r2SCAN meta-GGA gives SnBa3O4 (#14) a B_0 of 51 GPa.
r2SCAN meta-GGA predicts that Bi4O7 (#2) has an optical dielectric constant calculated with r2SCAN of 6.09.
r²SCAN+rVV10 predicts that Rh4GeSb3 (#6) has a computed E_gap of 0.0 eV.
r2SCAN meta-GGA gives Al2W3Si4 (#5) an rms Fermi velocity of 3.29 10⁵ m/s, an ω_p (E ∥ a) of 2.08 eV, a plasma frequency along the b axis of 2.37 eV and a plasma frequency for light polarized along c of 3.68 eV.
r2SCAN meta-GGA gives the (11-20) surface of Fe3Co3Si2 (R3m) a γ_surf of 2.4 J m-2.
As measured, ZrPdSn (F-43m) has a volume of 21.05 Å³/atom (diffraction). r2SCAN meta-GGA gives ZrPdSn (F-43m) a cell volume per atom of 21 Å^3/atom.
RPBE predicts that the Nb3Se2 (001) surface (#139) has an adsorption energy of atomic hydrogen at the GGA-RPBE level of 0.67 eV, an adsorption energy of atomic oxygen at the GGA-RPBE level of 1.89 eV and a RPBE adsorption energy difference E_ads(H) − E_ads(O) of -1.22 eV.
r2SCAN meta-GGA gives the CuIrHf (110) surface (#63) a γ_surf of 2.2 J m-2.
r2SCAN meta-GGA predicts that the hafnium monoboride (010) surface (#63) has a work function Φ of 3.5 eV.
r²SCAN+rVV10 gives the (100) surface of PbTi3O7 (P21/m) an E_vac − E_VBM of 5.8 eV.
B3LYP gives Sn3HfCu8S12 (#1) a density of 4.59 g/cm3 and an E_hull (compound itself excluded from the hull) of 20 meV per atom.
r2SCAN meta-GGA predicts that Ti4Ba4O11 (#123) has a formation enthalpy of -3.3 eV atom⁻¹.
r²SCAN+rVV10 gives HgAg2SiSe3S (#31) a cell volume per atom of 24 Å^3/atom.
r²SCAN+rVV10 gives In3ScS6 (#141) a computed minimum vertical gap between the valence and conduction bands of 1.34 eV.
G0W0 with spin-orbit coupling gives AlZnAsS (#160) a computed E_gap of 2.6 eV.
r2SCAN meta-GGA predicts that the Ne_i defect in Pd3Ni8As4 (#225) (remark: with the framework broken) has a Ne–host binding energy for a single guest atom of -4.42 eV.
r2SCAN meta-GGA predicts that the Ga_i defect in Zr4Sr4O11 (#6) has a Ga–host binding energy for a single guest atom of -3.35 eV, a volume change on inserting one Ga atom of 12.5 Å3 and a change in total magnetic moment of the cell on adding one Ga atom of 1 Bohr magnetons.
r2SCAN meta-GGA gives Al5Co6Ge (#65) a maximum local moment m_max of 0.71 Bohr magnetons, a saturation magnetisation μ_0M_s of 0.00 T, a magnitude of the spin polarization at the Fermi level of 0.00 % and an energy by which FM order is favored over the best competing order of -26 meV per magnetic atom.
r²SCAN, against HSE06's band edges predicts that the N_O defect in ZnMgO2 (#156) has a donor ionization energy of 2.64 eV, an acceptor energy level E_A measured from the top of the valence band of 2.07 eV and an ionisation energy of the defect's deepest level with respect to the closer band edge of 1.47 eV.
band alignment (HSE06, as a correction to r²SCAN+rVV10) gives the Bi3AsTe6 (0001) surface (#160) (remark: from the mean of two unlike faces) a band-edge margin for hydrogen production at pH 7 with the HSE06 hybrid functional of -0.31 eV, a band-edge overpotential for oxygen evolution χ(O₂) at pH 7 (HSE06) of -0.46 eV and a lower of the HER and OER driving forces at pH 7 for the most stable facet (HSE06) of -0.46 eV.
r2SCAN meta-GGA predicts that Zr23CrN12 (#25) has a maximum local moment m_max of 2.61 Bohr magnetons, a saturation magnetisation μ_0M_s of 0.00 T and a magnitude of the spin polarization at the Fermi level of 0.00 %.
In experiments on Al2SiO5 (Pnnm), the band gap is 9.2 eV (andalusite, 300 K, normal-incidence specular reflectance). HSE06 hybrid DFT predicts that andalusite (Al2SiO5) has a computed E_gap of 6.8 eV.
r2SCAN meta-GGA predicts that HgCuAgGeS4 (#82) has a density of 5.55 g/cm3, an E_hull (compound itself excluded from the hull) of 6 meV per atom and a cohesive energy of 3.18 eV atom⁻¹.
r2SCAN meta-GGA predicts that WMn3Se6 (#146) has a maximum local moment m_max of 4.19 Bohr magnetons, a saturation magnetisation μ_0M_s of 0.27 T, a magnitude of the spin polarization at the Fermi level of 99 % and an energy by which FM order is favored over the best competing order of -23 meV per magnetic atom.